First-principles data

We ran r2SCAN+SOC on A-lanthana and found that its volume is 16.4 Å³/atom. In the lab, La2O3 (Ia-3) shows a volume of 18.62 Å³/atom (diffraction).